## monoclinic Ca4F4SSe (space group C2/m)
HSE06 hybrid DFT results
remark: doubtful: it includes the strain energy of another functional's geometry
excess enthalpy over a mechanical mixture of P-3m1 Ca2SF2 and P-3m1 Ca2SeF2: 4.268 meV atom⁻¹

## AlZr3 (space group P63/mmc)
SG4 results
volume per atom: 20 Å³ per atom
measured: AlZr3 (Pm-3m): volume = 21.18 Å³/atom (diffraction)

## chalcopyrite P2SiZn (space group I-42d)
r2SCAN meta-GGA results
volumetric mass density: 3.420 g cm⁻³
mean NN distance: 2.280 Å
a-axis lattice constant: 5.373 Å
c-axis lattice parameter: 10.46 Å
mean distance between the silicon site and the 4 closest atoms: 2.253 Å
measured: density = 3.35 g/cm³ (298 K, pycnometry), a = 5.4, c = 10.441 Å (chalcopyrite, 298 K)

## B11 AgTi (space group P4/nmm)
DFT-LDA results
electronic density of states near the Fermi level (within about 0.2 eV): 0.615 states/eV per atom